DFT results

At the TASK level, AlInO₃ [Pm3̄m, cubic] (lattice fixed to that of LaAlO₃) shows a calculated band gap Eg of 0.00 eV.
According to SOGGA, Al₂MgSe₄ [I4̄, tetragonal] has a calculated band gap Eg of 2.63 eV.
At the r²SCAN level, MgO₂Zn [P4̄m2, tetragonal] (at 1.5 GPa) shows a calculated band gap Eg of 2.54 eV. Experimentally, Mg0.5Zn0.5O (alloy) has a band gap of 4.5 eV (film).
According to LC-ωPBE, anhydrite (CaO₄S) (uniaxially strained by +0.8% along [100]) has a calculated band gap Eg of 13.87 eV.
At the HSE level, HfMo₂Nb [Pm, monoclinic] (lattice fixed to that of TiNbMo₂) shows a calculated band gap Eg of 0.00 eV.
At the evGW0@PBEsol level, Rb2Mg2PSb [P4mm] shows a calculated band gap Eg of 2.04 eV.
At the mTASK level, Ga₅P₃Sb₂ [I4̄m2, tetragonal] (lattice fixed to that of Al₅P₃Sb₂) shows a calculated band gap Eg of 1.18 eV.
According to r²SCAN, H₂Rb₂Te [C2/c, monoclinic] ((100) in-plane biaxial strain of +1.6%) has a calculated band gap Eg of 3.49 eV.
According to RS-DDH, BrCsF₂ [R3̄m, rhombohedral] ((0001) in-plane biaxial strain of +1.5%) has a calculated band gap Eg of 6.81 eV.
According to r2SCAN+rVV10, HfNbSe₂Te₂ [P3̄m1, trigonal] (lattice fixed to that of HfTiSe₂Te₂) has a calculated band gap Eg of 0.00 eV.
At the r²SCAN level, CNNaO [R3m, rhombohedral] (at 7.5 GPa) shows a calculated band gap Eg of 5.21 eV.
At the HSE level, RbIn2 [Imma] shows a calculated band gap Eg of 0.00 eV.
According to HSE, BeCdSe₂ [Cm, monoclinic] has a calculated band gap Eg of 2.47 eV.
At the HSE level, CuPN2 [I-42d] (-1.6% biaxial strain in the (110) plane) shows a calculated band gap Eg of 3.23 eV.
According to HISS, AlCuV [P4/nmm, tetragonal] has a calculated band gap Eg of 0.00 eV.
According to r²SCAN, CCaSnY₂ [P4/mmm, tetragonal] has a calculated band gap Eg of 0.00 eV.
At the GGA-PBEsol level, Y6WO12 [R-3] (-1.2% uniaxial strain along [0001]) shows a calculated band gap Eg of 3.06 eV.
According to DD-RSH-CAM, BiCsKScTe₄ [P2/m, monoclinic] has a calculated band gap Eg of 2.11 eV.
At the HSE level, Mn₄Pd₃Pt [I4/mmm, tetragonal] (-3.6% uniaxial deformation along [100], cell otherwise fixed) shows a calculated band gap Eg of 0.00 eV.
According to sX-LDA, InAl2BP4 [R3m] (at 16 GPa) has a calculated band gap Eg of 0.00 eV.
At the HSE level, Cd₂P₄SiSn [I4̄, tetragonal] ((110) in-plane biaxial strain of -1.2%) shows a calculated band gap Eg of 2.05 eV.
According to MS2, BaO₃Sb [R3̄, rhombohedral] ((112̄0) plane strained biaxially by -2.25%, remaining dimensions unchanged) has a calculated band gap Eg of 0.91 eV. Experimentally, unstrained BaO3Sb (breathing-distorted cubic perovskite, Fm-3m) has a smallest direct gap of 2.54 eV (powder, 300 K, diffuse reflectance spectroscopy).
According to LDA (VWN), AlFeMn [Fmm2, orthorhombic] has a calculated band gap Eg of 0.00 eV.
At the HISS+SOC level, Hf4ZnAlC2 [P-6m2] shows a calculated band gap Eg of 0.00 eV.
At the GGA-PBEsol level, O₈Sr₃V₂ [R3̄m, rhombohedral] ((0001) in-plane biaxial strain of -1.2%) shows a calculated band gap Eg of 3.67 eV. When unstrained O8Sr3V2 (R-3m) is measured, the band gap is 3.45 eV (powder, 295 K, UV-visible diffuse reflectance).
According to HSE, GaIr₂Mg [P4/mmm, tetragonal] ((100) in-plane biaxial strain of -1.5%) has a calculated band gap Eg of 0.00 eV.
At the HSE level, r-BN [R3m, rhombohedral] ((0001) in-plane biaxial strain of +1.5%) shows a calculated band gap Eg of 5.30 eV. As measured, unstrained BN (3-layer polytype, R3m) has an optical gap of 5.95 eV (8 K, micro-photoluminescence).
At the HSE03 level, Ag₅Mg [R32, rhombohedral] shows a calculated band gap Eg of 0.00 eV.
At the HSE06+D3 level, As₂Bi₄Se₃ [P3̄m1, trigonal] (uniaxially strained by -3% along [11̄00]) shows a calculated band gap Eg of 0.70 eV.
At the HSEsol+SOC level, VW3 [Fm-3m] shows a calculated band gap Eg of 0.00 eV.
According to r2SCAN+rVV10, Zr2RhGe [P21/m] has a calculated band gap Eg of 0.00 eV.
At the TM level, BaLa₂RuY [P4/mmm, tetragonal] shows a calculated band gap Eg of 0.00 eV.